{"compound": "InCr3O4Cl4", "space_group": "Pmm2", "system": "sheet, 1 layer", "method": "rVV10", "ΔE_f [eV atom⁻¹]": -1.64}
{"compound": "Al3InN4", "space_group": "#215", "system": "neutral O_{i} defect, 32-atom simulation cell", "method": "HSE06@PBE", "calculated maximum gap around the Fermi energy [eV]": 3.120, "calculated E_LUMO − E_HOMO [eV]": 3.120}
{"compound": "Ta2Si (ditantalum silicide)", "space_group": "#140", "system": "Sn_{Ta} defect, 1 out of 16", "method": "r²SCAN", "ΔE_sub [eV]": 2.70}
{"compound": "LaYTaNbO8", "space_group": "#5", "method": "PBEsol", "volumetric mass density [g/cm^3]": 6.809, "average nearest-neighbor distance [Å]": 1.972, "length of lattice vector a [Å]": 7.070, "length of lattice vector b [Å]": 11.14, "unit-cell edge length c [Å]": 5.089, "lattice parameter β (conventional cell) [degrees]": 130.0}
{"compound": "GeSb2Te4 (GST124)", "space_group": "#160", "system": "isolated sheet, 2 ML", "method": "rev-vdW-DF2", "remark": "doubtful", "workfunction [eV]": 4.40}
{"compound": "Ti2TaNi2Al11", "space_group": "#99", "system": "neutral v_{Al} defect (site 7 of 7), 32-atom simulation cell", "method": "PBE", "density of electronic states g(E) within roughly 0.4 eV on either side of the Fermi level [states/eV per atom]": 0.421}
{"compound": "SrFe2As2 (Sr-122)", "space_group": "#139", "system": "(101) slab, 11.3 Å thick", "method": "WC", "remark": "doubtful: it includes the strain energy of another functional's geometry", "surface formation energy [J m-2]": 1.53}
{"compound": "SnSi3Ge4", "space_group": "#215", "system": "Al_{Sn} defect, 1 out of 4", "method": "vdW-DF-cx", "calculated maximum gap around the Fermi energy [eV]": 0.306, "calculated E_LUMO − E_HOMO [eV]": 0.000}
{"compound": "NaCl-type magnesium telluride", "method": "PBE0@PBE", "calculated minimum direct band gap [eV]": 3.650, "expt.": "MgTe (F-43m): band gap = 3.6 eV"}
{"compound": "SnSiO4", "space_group": "Cmmm", "system": "neutral Li interstitial, 24-atom cell, from the pure elements", "method": "SCAN", "remark": "doubtful: it includes the strain energy of another functional's geometry", "E_form [eV]": 1.25}
{"compound": "MnNbC2", "space_group": "#194", "method": "r²SCAN", "density of electronic states g(E) within roughly 0.2 eV on either side of the Fermi level [states/eV per atom]": 0.393}
{"compound": "bcc iron (001)", "system": "4.3 Å thick", "method": "LDA", "net magnetization [Bohr magnetons per atom]": 2.83}
{"compound": "CsInSe3", "space_group": "#14", "method": "PBEsol", "length of lattice vector a [Å]": 7.970, "length of lattice vector b [Å]": 11.81, "unit-cell edge length c [Å]": 7.360, "volumetric mass density [g/cm^3]": 4.653, "average nearest-neighbor distance [Å]": 2.721, "lattice parameter β (conventional cell) [degrees]": 93.27}
{"compound": "zinc-blende aluminium phosphide (110)", "space_group": "#216", "system": "3.8 Å thick", "method": "PBE", "remark": "doubtful: it includes the strain energy of another functional's geometry", "surface formation energy [J m-2]": 0.72}
{"compound": "CaPtSi3", "space_group": "#107", "system": "Ba_{Ca} defect, 1 out of 5", "method": "PBEsol", "density of electronic states g(E) within roughly 0.4 eV on either side of the Fermi level [states/eV per atom]": 0.292}
{"compound": "BaCdPF", "space_group": "P4/nmm", "system": "(100) surface, 8.7 Å film", "method": "r²SCAN", "electron affinity χ [eV]": 2.27}